Simulation summary

[PBEsol] ClINi, 2D form, -1.2% biaxial strain in its plane (remark: doubtful): net magnetic moment μ = 0.63 μB per atom
[PBE] GeO8SiSn2 (#35), -3.6% biaxial strain in the (010) plane: hole eff. mass (directional harmonic avg.) = 1.618 m0
[PBE0] rutile-type silica, at 5 GPa: calculated E_gap = 8.51 eV [experiment: SiO2 (P42/mnm) at ambient pressure: optical gap 8.75 eV (single crystal, 290 K, optical absorption threshold)]
[PBEsol] Se6SnTaTi, 2D form: formation enthalpy = -0.69 eV/atom